Computed values

DFT-PBEsol predicts that SrCAs2 (#166) has a cell volume per atom of 33.1 Å3/atom.
PET-OMat-S (machine-learned potential) gives hafnium(IV) oxide (HfO2) (#154) a cell volume per atom of 24.9 Å3/atom. Measurements on HfO2 (P21/c) find a volume of 11.53 Å³/atom (diffraction).
DFT (LDA) predicts that antifluorite dipotassium selenide (at p = 2 GPa) has a cell volume per atom of 31.9 Å3/atom. In the lab, K2Se (Fm-3m) at ambient pressure shows a volume of 37.69 Å³/atom (diffraction).
PET-OMAD-S (machine-learned potential) gives cubic dimagnesium germanide a cell volume per atom of 21.4 Å3/atom.
GFN1-xTB (tight binding) gives wurtzite InN (P63mc) a cell volume per atom of 17.4 Å3/atom. Experiment gives it a volume of 15.39 Å³/atom (diffraction).
DFT-PBE predicts that D03 AlCu3 has a cell volume per atom of 12.6 Å3/atom.
SevenNet-0 (machine-learned potential) predicts that B19 IrW (#51) has a cell volume per atom of 15.2 Å3/atom. Measurements on it find a volume of 14.78 Å³/atom (diffraction).
DFT-PBEsol gives wurtzite BP (P63mc) (+1% biaxial strain in the (0001) plane) a cell volume per atom of 11.8 Å3/atom. Experiment gives unstrained BP (F-43m) a volume of 11.77 Å³/atom (diffraction).
rSCAN gives bcc Sn (Im-3m) a cell volume per atom of 26.8 Å3/atom. Experiment gives Sn (I41/amd) a volume of 27.06 Å³/atom (298 K, diffraction).
DFT (LDA) predicts that β-cristobalite silicon(IV) oxide (#122) has a cell volume per atom of 14.6 Å3/atom. Experiment gives SiO2 (P3121) a volume of 12.62 Å³/atom (diffraction).
DFT-PBE predicts that Ga2AsN (#115) has a cell volume per atom of 17.3 Å3/atom.
optB88-vdW predicts that rhombohedral elemental antimony ((0001)-plane biaxial strain: +1%) has a cell volume per atom of 32.4 Å3/atom. As measured, unstrained Sb (R-3m) has a volume of 30.20 Å³/atom (diffraction).
rVV10 gives CuLi2Sb (#216) a cell volume per atom of 16.4 Å3/atom.
PET-OMat-S (machine-learned potential) predicts that Li8SeS3 (Pm-3m) has a cell volume per atom of 16.0 Å3/atom.
PET-OMat-S (machine-learned potential) gives ZnCdSSe (#156) a cell volume per atom of 24.9 Å3/atom.
DFT-r2SCAN gives rock-salt CaO (Fm-3m) (+1.2% biaxial strain in the (001) plane) a cell volume per atom of 14.1 Å3/atom. In the lab, unstrained CaO (Fm-3m) shows a volume of 13.91 Å³/atom (diffraction).
DFT-PBEsol predicts that HfTiC2 (#123) has a cell volume per atom of 11.2 Å3/atom.
DFT-PBEsol predicts that antifluorite disodium selenide (#225) (at p = 2 GPa) has a cell volume per atom of 24.1 Å3/atom. In the lab, Na2Se (Fm-3m) at ambient pressure shows a volume of 26.31 Å³/atom (diffraction).
DFT-PBEsol predicts that lithium fluoride (LiF) has a cell volume per atom of 8.0 Å3/atom. In the lab, LiF (Fm-3m) shows a volume of 8.17 Å³/atom (diffraction).
DFT-PBEsol predicts that Sr2ZnN2 (I4/mmm) has a cell volume per atom of 18.6 Å3/atom. As measured, Sr2ZnN2 (I4/mmm) has a volume of 19.24 Å³/atom (diffraction).
DFT-PBEsol predicts that ScBaGeH (#187) has a cell volume per atom of 21.9 Å3/atom.
PBE+D3(BJ) gives Zn3CdO4 (#215) a cell volume per atom of 12.9 Å3/atom.
DFT-r2SCAN gives Nb (Im-3m) a cell volume per atom of 18.0 Å3/atom. Experimentally, it has a volume of 18.07 Å³/atom (diffraction).
PBE+D3 gives CsCl-type PbLi a cell volume per atom of 22.5 Å3/atom. Experimentally, it has a volume of 21.84 Å³/atom (diffraction).
PBEsol+D3(BJ) predicts that Janus SnSSe ((0001)-plane biaxial strain: +2%) has a cell volume per atom of 22.8 Å3/atom.
DFT-r2SCAN predicts that body-centered cubic elemental lithium ((111)-plane biaxial strain: -1.5%) has a cell volume per atom of 20.6 Å3/atom. When unstrained Li (Im-3m) is measured, the volume is 21.61 Å³/atom (293 K, diffraction).
DFT-PBEsol gives ZrSb (#225) a cell volume per atom of 24.1 Å3/atom.
DFT-PBEsol gives Al2GaP3 (#156) a cell volume per atom of 20.4 Å3/atom.
DFT-PBEsol predicts that AlInN2 (#156) ((0001)-plane biaxial strain: -0.8%) has a cell volume per atom of 12.8 Å3/atom.
optB86b-vdW gives YSeH (P-6m2) (+1.6% uniaxial strain along [11-20]) a cell volume per atom of 16.6 Å3/atom.
PET-OMAD-S (machine-learned potential) gives Mg2TeSe (#8) a cell volume per atom of 29.6 Å3/atom.
DFT-PBEsol gives carborundum (SiC) (#156) a cell volume per atom of 10.8 Å3/atom. As measured, SiC (27-layer polytype, R3m) has a volume of 10.34 Å³/atom (diffraction).